Calculated properties

crystal, symmetry, case, method, remark, result, experimental value
RuAl2, "Fddd, No. 70", -, HSE06, -, computed minimum direct band gap 1.738 eV; Hill shear modulus 121.2 GPa; modulus of elasticity (Hill average) 299.1 GPa; polycrystalline Poisson's ratio ν (Hill average) 0.234; vL (polycrystal) 7.445 km s⁻¹; vt (polycrystal) 4.387 km s⁻¹, -
C18H12BrN3O3, "P-1, No. 2", -, r2SCAN+D3(BJ), -, computed minimum direct band gap 2.320 eV, -
Ge2SeTe, "Pmn21, No. 31", -, B1WC, -, computed minimum direct band gap 1.135 eV, -
Cu2ZnSiTe3S, "Pc, No. 7", in the Cu2CdSiTe3S lattice, HSE06, -, computed minimum direct band gap 1.145 eV, -
C8H8N2O2, "C2/c, No. 15", at p = 3 GPa, HSE06+D3, -, computed minimum direct band gap 3.567 eV, -
CsAu2Br3, "Cmcm, No. 63", -, LDA, -, computed minimum direct band gap 1.371 eV, -
LiAgAlInS4, "I-4, No. 82", +0.75% [001]/[100] shear strain, HSE06, -, computed minimum direct band gap 3.078 eV; elastic strain energy 0.114 meV atom⁻¹; shear stress τ 0.220 GPa, -
Sr5Te4Se, C2/m, -, TASK, -, computed minimum direct band gap 3.592 eV, -
Ga7As6Sb, "R3m, No. 160", -, HSE06, -, computed minimum direct band gap 0.460 eV, -
Al7PAs4Sb2, R3m, -, HSE06, -, computed minimum direct band gap 1.280 eV; harmonic average of the effective mass of holes over crystal directions 0.304 m0, -
Ca3SiO, "Imma, No. 74", "uniaxially strained by +2% along [100], zero transverse strain", HSE06, -, computed minimum direct band gap 0.573 eV; elastic strain energy 3.233 meV atom⁻¹; uniaxial tensile stress (negative in compression) 2.570 GPa, "unstrained Ca3SiO (Imma): band gap 0.87 eV (powder, diffuse reflectance)"
Ba2Lu2O5, Ima2, "+1.5% biaxial strain in the (100) plane, other dimensions held", HSE06, -, computed minimum direct band gap 3.841 eV, -
YSc2AlN4, "Pmmm, No. 47", -, HSE06, -, computed minimum direct band gap 1.359 eV, -
TiPtS2Se2, "P-3m1, No. 164", -, r2SCAN+rVV10, doubtful: the gap is so narrow that the bands may be crossed or inverted, computed minimum direct band gap 0.134 eV, -
Ga8Se5S3, "P3m1, No. 156", +2% (0001) biaxial strain, HSE06@PBE, -, computed minimum direct band gap 1.478 eV, -
InGeS3, "C2/m, No. 12", at p = 1.5 GPa, HSE06+D3(BJ), -, computed minimum direct band gap 1.774 eV, -
CsCdIrCl6, "P312, No. 149", -, HSE06, -, computed minimum direct band gap 3.952 eV, -
CCl4, "I-42m, No. 121", -, GW (G0W0 from HSE06), -, computed minimum direct band gap 8.794 eV; median energy of optical transitions 15.82 eV, -
CAl4Cl6O, "R3m, No. 160", at p = 1 GPa, rMS-RPBEl, -, computed minimum direct band gap 2.764 eV, -
HgZn4S2Te3, "Cm, No. 8", -, HSE06, -, computed minimum direct band gap 1.488 eV, -
SrGe2I6, "C2/m, No. 12", -1% (001) biaxial strain, mBEEF, -, computed minimum direct band gap 2.759 eV, -
beta-tridymite SiO2, P63/mmc, +3.6% shear strain between [1-100] and [0001], BLYP, -, computed minimum direct band gap 5.463 eV, "unstrained SiO2 (P42/mnm): optical gap 8.75 eV (single crystal, 290 K, optical absorption threshold)"
MgIn2HfO6, R-3, -, LDA, -, computed minimum direct band gap 2.573 eV, -
B6NAs5, "Pmm2, No. 25", in the B6NP5 lattice, HSE06, -, computed minimum direct band gap 0.890 eV, -
wurtzite AlN, "P63mc, No. 186", +1.12% [11-20]/[1-100] shear strain, r²SCAN, -, computed minimum direct band gap 4.878 eV, "unstrained AlN (wurtzite, P63mc): band gap 6.2 eV (300 K, direct)"
SiGe4C3, "I-42m, No. 121", "biaxially strained by +4.5% in the (100) plane, cell otherwise fixed", vdW-DF, doubtful: the gap is so narrow that the bands may be crossed or inverted, computed minimum direct band gap 0.015 eV, -
CsRbK2Ca4As4, I4mm, -, HSE06, -, computed minimum direct band gap 2.181 eV, -
Cd3ZnS4, "R-3m, No. 166", at p = 4 GPa, GW (G0W0 from r2SCAN), -, computed minimum direct band gap 1.112 eV; median energy of optical transitions 5.763 eV, -
Cs4Mg2Cd2Sb3As, "Fmm2, No. 42", at p = 2 GPa, mBJ, -, computed minimum direct band gap 1.030 eV, -
Tl2TeO4, "I4/mmm, No. 139", -, LMBJ, -, computed minimum direct band gap 2.308 eV, -
K3SeF, Pm-3m, -, SCAN, -, computed minimum direct band gap 2.992 eV, -
WMo2S5Te, "P3m1, No. 156", -, HSE12, -, computed minimum direct band gap 1.268 eV, -